First-principles data

Calculations on a sheet of AlOCl in Pmmn (2 layers) with PET-OMat-S+D3(BJ) (machine-learned potential) yield a cleavage energy Ecl of 0.24 J/m².
With r2SCAN, we obtain for rhombohedral SnGe2C in R3m, no. 160 a DOS within ~0.4 eV of EF of 0.054 states/eV per atom.
With PBEsol0, we obtain for a (11-20) thin film of AlBN2 (parent-cubic {110} orientation, with a thickness of about 8 Å) an EA of 1.77 eV.
With revPBE, we obtain for monoclinic SnMoSeS3 in Pm, no. 6 (remark: doubtful: it includes the strain energy of another functional's geometry) an enthalpy of formation of -0.32 eV per atom.
Calculations on a neutral vacant nitrogen site (VN) (site 3 of 4) in trigonal ordered Al0.25Ga0.75N in P3m1, no. 156 (32-atom supercell) with PBEsol (remark: doubtful) yield a total spin magnetic moment of the cell of 0.188 Bohr magnetons and a maximum atom-resolved spin moment of 0.009 Bohr magnetons.
Calculations on the (110) facet of sinoite (disilicon dinitride oxide) (4.7 Å thick film) with PBEsol yield an E_vac − E_VBM of 6.82 eV.
With r2SCAN, we obtain for a (10-10) thin film of NaHg2 (approx. thickness 14 Å, In instead of the outermost Hg) a DOS within ~0.2 eV of EF of 0.460 states/eV per atom.
With PBEsol, we obtain for the (110) surface of chalcopyrite CuAlSe2 in I-42d (3.9 Å film) a calculated band gap of 2.47 eV. Experimentally, bulk CuAlSe2 (chalcopyrite, I-42d) has a band gap of 2.67 eV (298 K).
With PBE, we obtain for tetragonal RhPb2(101) in I4/mcm, no. 140 (6.7 Å thick film) a workfunction of 3.95 eV.
Calculations on a neutral hydrogen interstitial defect (H_i) in α-silicon nitride (supercell size: 28 atoms, chemical potential limit: Si-rich) with PBEsol yield an E_f of 3.62 eV.
Calculations on Sn2GeS2Se4 in Cm with PET-MAD-S 1.6+D3(BJ) (machine-learned potential) (remark: without LO-TO splitting) yield a maximum zone-center phonon frequency (no LO-TO splitting) of 322 1/cm.
Calculations on orthorhombic ordered Zr0.5Ti0.5O2(110) in Pmc2_1, no. 26 (10.8 Å thick film) with MACE-MPA-0 (machine-learned potential) (remark: doubtful) yield a γ_surf of 0.47 J/m².
Calculations on bismuth-site tin (SnBi) in α-bismuth ferrite (site fraction 1/6) with PBEsol yield a substitutional energy of -0.05 eV.
Calculations on tellurium-site bismuth (BiTe) in cubic manganese ditelluride in Pa-3, no. 205 (Bi doping level: 12.5%) with revTPSS yield a DOS within ~0.4 eV of EF of 0.561 states/eV per atom, a spin polarization near the Fermi level of -8.11 %, a total spin magnetic moment of the cell of 13.56 Bohr magnetons and a maximum atom-resolved spin moment of 3.582 Bohr magnetons.
Calculations on C40 tantalum disilicide(0001) in P6_222, no. 180 (8.8 Å thick film) with PBEsol yield a workfunction of 4.53 eV. In the lab, TaSi2 (P6222) shows a work function of 4.71 eV (298 K).
Calculations on B27-titanium monoboride(001) (6.8 Å thick film) with PBE yield a workfunction of 3.63 eV.
With PBEsol, we obtain for tetragonal Li2CuVS4 in P-42m, no. 111 a mass per unit volume of 2.282 g/cm^3, an average distance from each atom to its closest neighbor of 2.254 angstrom, a lattice parameter a of 5.935 angstrom, a unit-cell edge length c of 5.302 angstrom, a mean interatomic distance between copper and its 4 nearest neighbouring atoms of 2.274 angstrom and a mean interatomic distance between lithium and its 4 nearest neighbouring atoms of 2.457 angstrom.
Calculations on I substituting for Te (next to 3 Ta) in TaMoSe2Te2 in P3m1 (1 in 8) with LDA yield a DOS within ~0.4 eV of EF of 0.277 states/eV per atom.
Calculations on a two-dimensional structure of rhombohedral VFeBr6 in R3, no. 146 (1-layer slab) with WC (remark: not the ground state; doubtful: it includes the strain energy of another functional's geometry) yield an enthalpy of formation of -0.90 eV per atom.
Calculations on a two-dimensional structure of Sn4SO3 with SevenNet-0 (machine-learned potential) yield an enthalpy of formation of -0.99 eV per atom.
With r²SCAN+SOC, we obtain for arsenic-site tellurium (TeAs) in orthorhombic Al3PAs2 in Imm2, no. 44 (site fraction 1/10) (remark: doubtful: it includes the strain energy of another functional's geometry) a substitutional energy of 1.46 eV.
With r2SCAN, we obtain for monoclinic ordered Hf0.5Ti0.5O2(001) in C2/m, no. 12 (12.9 Å thick film) a γ_surf of 0.68 J/m².
Calculations on trigonal FeCoNi in P3m1, no. 156 with PET-OMat-S (machine-learned potential) yield an elastic stiffness c44 of 41.17 GPa, a polycrystalline Poisson's ratio ν (Hill average) of 0.349, a polycrystalline longitudinal elastic wave velocity vl of 5.297 km s⁻¹, an isotropic aggregate VS of 2.550 km s⁻¹ and a θD from elastic constants of 382.7 K. As measured, FeCoNi (alloy, Fm-3m) has a Poisson's ratio of 0.34 (isotropic average from single-crystal sound velocities).
Calculations on a neutral vacant strontium site (VSr) in cubic Laves phase SrPt2 (24-atom supercell) with SCAN yield a DOS within ~0.4 eV of EF of 0.491 states/eV per atom.